Within SevenNet-0 (machine-learned potential), hexagonal WPtGe (P-62m) is found to have a volume of 16 Å³ per atom. hexagonal Pt4GeSi (P-6m2) was studied in DFT-PBEsol, where its volume equals 15 Å³ per atom. Within DFT-PBE, CdSnO3 (R32) (+3% biaxial strain in the (0001) plane) is found to have a volume of 14 Å³ per atom. CsCl-type NiTi was studied in LAK, where its volume equals 14 Å³ per atom. Measurements on NiTi (P21/m) find a volume of 13.69 Å³/atom (diffraction). Within PET-OMat-S (machine-learned potential), rhombohedral VNbC2 (R-3m) is found to have a volume of 10 Å³ per atom. Within DFT-PBEsol, K2SnBr6 (P21/c) (-0.5% biaxial strain in the (001) plane) is found to have a volume of 32 Å³ per atom. monoclinic Pt4SiGe3 (Pm) was studied in DFT-PBEsol, where its volume equals 16 Å³ per atom. rhombohedral InS (R3m) was studied in DFT (LDA), where its volume equals 25 Å³ per atom. Experiment gives InS (Pnnm) a volume of 23.29 Å³/atom (diffraction). Within DFT-r2SCAN, orthorhombic Ni4SiGe3 (Pmn2_1) (+3% uniaxial strain along [001]) is found to have a volume of 13 Å³ per atom. trigonal LiAg2H6 (P321) (+3% biaxial strain in the (10-10) plane) was studied in DFT-PBEsol, where its volume equals 9 Å³ per atom. hexagonal PbBi5 (P-62m) was studied in PBE+D3, where its volume equals 31 Å³ per atom. half-Heusler IrMnSb (+0.75% biaxial strain in the (111) plane) was studied in MACE-MPA-0 (machine-learned potential), where its volume equals 19 Å³ per atom. Within MACE-MPA-0 (machine-learned potential), Mo4Cr4CN7 (P3m1) (-2% biaxial strain in the (0001) plane) is found to have a volume of 9 Å³ per atom. tetragonal BaCaHf2O6 (P4/mmm) was studied in DFT-PBE, where its volume equals 14 Å³ per atom. monoclinic TaPtSe4 (P2/m) was studied in vdW-DF-cx, where its volume equals 22 Å³ per atom. C15 CaPd2 (Fd-3m) (at 12 GPa) was studied in DFT-PBE, where its volume equals 18 Å³ per atom.